GaScO3 in R32, R32 order with 75% unlike pairs | MACE-MPA-0 (machine-learned potential) | average volume per atom 11.0 A^3/atom
PtPdFeMn in Pmm2 | RPBE (remark: not the ground state) | average volume per atom 14.9 A^3/atom
Ga3InO6 in Cm, +3% biaxial strain in the (001) plane | GFN1-xTB (tight binding) | average volume per atom 12.4 A^3/atom
Al4PNS3 in P-6m2 | DFT (PBE) | average volume per atom 17.2 A^3/atom
InMn2NaS4 in I-42m | DFT (PBE) | average volume per atom 23.8 A^3/atom
Cd2SeTe in P3m1 | PET-MAD-S 1.6 (machine-learned potential) | average volume per atom 32.0 A^3/atom
ZnScInO4 in R3m, +2% biaxial strain in the (0001) plane | DFT-LDA | average volume per atom 12.5 A^3/atom
Sn4AsF4Cl in Cm, at 1.5 GPa | rev-vdW-DF2 | average volume per atom 19.9 A^3/atom
TiZrBa2O6 in P4/mmm, -0.5% uniaxial strain along [001] | MACE-MPA-0 (machine-learned potential) | average volume per atom 14.3 A^3/atom
GeSi7 in Pm, +1.2% uniaxial strain along [001] | r2SCAN meta-GGA | average volume per atom 20.6 A^3/atom
alpha-lithium aluminum oxide | rigid-ion Morse (force field) | average volume per atom 7.9 A^3/atom; vs observed: LiAlO2 (P41212): volume 10.52 Å³/atom (diffraction)
Al2O2Se in I4/mmm | DFT-LDA | average volume per atom 12.0 A^3/atom